Calculated properties

EuLuV2Se8 (I-4m2) by DFT (PBEsol) → volume 27 Å³/atom
NaCl-type CsH by PBE+D3 → volume 32 Å³/atom [measured: volume 32.40 Å³/atom (diffraction)]
sulvanite (Cu3VS4) by PET-OMAD-S (machine-learned potential) → volume 19 Å³/atom [measured: volume 19.59 Å³/atom (diffraction)]
Sb4Se2STe3 (C2/m) by DFT (PBE) → volume 31 Å³/atom
KNa3Se2 (P-4m2) by SevenNet-l3i5+D3(BJ) (machine-learned potential) → volume 28 Å³/atom
Sr2Ag2AsPb (P-6m2) by MACE-MPA-0 (machine-learned potential) → volume 28 Å³/atom
InAlO3 (C2/m) by DFT-LDA → volume 12 Å³/atom
orthorhombic tridymite (SiO2) (C2221) by SevenNet-0 (machine-learned potential) → volume 16 Å³/atom [measured: volume 15.08 Å³/atom (diffraction)]
MnFeGaAs (P21) by DFT (PBEsol) → volume 13 Å³/atom
Ag10P2S8I3Cl (Cm) by PET-MAD-S 1.6 (machine-learned potential) → volume 23 Å³/atom
CdAs (Pbca) by DFT (PBEsol) → volume 23 Å³/atom
cinnabar HgTe (P3121) by DFT (PBEsol) → volume 30 Å³/atom [measured: HgTe (F-43m): volume 33.85 Å³/atom (diffraction)]
MgPbSSe (R3m) by PET-OMat-S (machine-learned potential) → volume 24 Å³/atom
La2AlGaO6 (C2/m) by DFT (PBEsol) → volume 11 Å³/atom
ZrTi2SnS8 (Pm) by PBE+D3(BJ) → volume 20 Å³/atom
Y2PN (P4/mmm) by r2SCAN meta-GGA → volume 19 Å³/atom
Ge2BiSbTe5 (Cm) by DFT (PBE) → volume 33 Å³/atom
rhombohedral BaTiO3 by MACE-MPA-0 (machine-learned potential) → volume 13 Å³/atom [measured: volume 12.83 Å³/atom (diffraction)]
TaNb2B2 (P4/mbm) by PET-OMat-S (machine-learned potential) → volume 13 Å³/atom
zinc-blende ZnS (F-43m) by DFT (PBEsol) → volume 19 Å³/atom [measured: volume 19.84 Å³/atom (diffraction)]
In3Se2S (Cm) by PET-OMAD-S+D3(BJ) (machine-learned potential) → volume 26 Å³/atom
Li2MgPb (P63/mmc) by DFT (PBEsol) → volume 22 Å³/atom [measured: Li2MgPb (Fm-3m): volume 19.49 Å³/atom (diffraction)]
InGaAsSb (Pmm2) by DFT (PBE) → volume 30 Å³/atom
Ba4Zr2SnPbO12 (I4/mmm) by revPBE → volume 16 Å³/atom